Calculated properties

Task: estimate the rVV10 result for C$_{2}$H$_{18}$CdN$_{2}$O$_{12}$S$_{2}$ (P$\bar{1}$) (at p = 1.5 GPa).
Answer: V/N 9 Å3/atom
Experimentally, C2H18CdN2O12S2 (P-1) at ambient pressure has a volume of 9.09 Å³/atom (293 K, diffraction).